- Cr2VTe4(001) slab (C2/m), 12.3 Å film: DFT (PBE) density of electronic states g(E) within roughly 0.2 eV on either side of the Fermi level 0.540 states/eV per atom, spin polarisation near the Fermi level 81.96 %, highest spin moment of any atom 3.493 μB
- Pt3Ag2(001) slab (C2/m), 13.5 Å film: DFT (PBEsol) density of electronic states g(E) within roughly 0.2 eV on either side of the Fermi level 0.869 states/eV per atom
- NiAs-type AuSn(10-10) slab, 7.5 Å film: PBE+D3(BJ) density of electronic states g(E) within roughly 0.2 eV on either side of the Fermi level 0.583 states/eV per atom
- PdNiSi4(11-20) slab (R-3m), 5.9 Å film: rev-vdW-DF2 density of electronic states g(E) within roughly 0.2 eV on either side of the Fermi level 0.465 states/eV per atom
- bcc Fe (Im-3m): r2SCAN meta-GGA density of electronic states g(E) within roughly 0.2 eV on either side of the Fermi level 0.685 states/eV per atom, average vF 4.538 10⁵ m/s, spin polarisation near the Fermi level -57.51 %, highest spin moment of any atom 2.695 μB [experiment: ordered moment = 2.2 μB (for Fe, neutron scattering)]
- CsCl-type MgRh(110) slab (Pm-3m), 13.1 Å film: PW91 density of electronic states g(E) within roughly 0.2 eV on either side of the Fermi level 0.736 states/eV per atom
- HfCoNiSi2(100) slab (I-4m2), 7.5 Å film: DFT (PBE) density of electronic states g(E) within roughly 0.2 eV on either side of the Fermi level 0.783 states/eV per atom
- Ti3CN2 (P-3m1), (10-10) surface, 10.5 Å film: vdW-DF-cx density of electronic states g(E) within roughly 0.2 eV on either side of the Fermi level 0.395 states/eV per atom
- Pt2Si (P-62m), (10-10) surface, 11.2 Å film: r2SCAN meta-GGA density of electronic states g(E) within roughly 0.2 eV on either side of the Fermi level 0.257 states/eV per atom
- RuRhAl2, thin (110)-oriented layer, about 10 Å thick: PW91 density of electronic states g(E) within roughly 0.2 eV on either side of the Fermi level 0.587 states/eV per atom
- PtTe2 (P-3m1): PBE+D3(BJ)-ATM density of electronic states g(E) within roughly 0.2 eV on either side of the Fermi level 0.433 states/eV per atom
- TiNbCu2 (P4mm): DFT (PBEsol) density of electronic states g(E) within roughly 0.2 eV on either side of the Fermi level 0.531 states/eV per atom, average vF 3.579 10⁵ m/s
- TiMo (Cmmm): DFT (PBE) density of electronic states g(E) within roughly 0.2 eV on either side of the Fermi level 1.234 states/eV per atom, average vF 4.331 10⁵ m/s
- NiPdGe2(100) slab (Pmn21), 7.0 Å film: DFT (PBEsol) density of electronic states g(E) within roughly 0.2 eV on either side of the Fermi level 0.455 states/eV per atom
- MoB4(110) slab (Immm), 10.2 Å film: DFT (PBE) density of electronic states g(E) within roughly 0.2 eV on either side of the Fermi level 0.246 states/eV per atom
- HfWTe8(100) slab (P422), 13.0 Å film: DFT (PBE) density of electronic states g(E) within roughly 0.2 eV on either side of the Fermi level 0.566 states/eV per atom
- Pt2AgCu3(010) slab (Amm2), 7.4 Å film: r2SCAN meta-GGA (remark: doubtful) density of electronic states g(E) within roughly 0.2 eV on either side of the Fermi level 0.348 states/eV per atom
- CaCO, (100) film, about 9 Å thick, with Si for the outermost C: DFT (PBE) density of electronic states g(E) within roughly 0.2 eV on either side of the Fermi level 0.550 states/eV per atom
- fluorite-type PtSn2 (Fm-3m), (111) surface, 11.3 Å film: DFT-LDA density of electronic states g(E) within roughly 0.2 eV on either side of the Fermi level 0.410 states/eV per atom
- HfNbC2(110) slab (P4/mmm), 6.9 Å film: DFT (PBE) density of electronic states g(E) within roughly 0.2 eV on either side of the Fermi level 0.269 states/eV per atom
- Cd2NF (R-3m), (11-20) surface, 5.2 Å film: DFT (PBEsol) density of electronic states g(E) within roughly 0.2 eV on either side of the Fermi level 0.480 states/eV per atom
- AlCu3, thin (111)-oriented layer, about 8 Å thick: revPBE (remark: doubtful) density of electronic states g(E) within roughly 0.2 eV on either side of the Fermi level 0.387 states/eV per atom
- fcc Ir (Fm-3m): revPBE density of electronic states g(E) within roughly 0.2 eV on either side of the Fermi level 0.990 states/eV per atom, average vF 7.410 10⁵ m/s
- CoPtSi2 (Pmc21), (010) surface, 5.9 Å film: DFT (PBEsol) density of electronic states g(E) within roughly 0.2 eV on either side of the Fermi level 0.463 states/eV per atom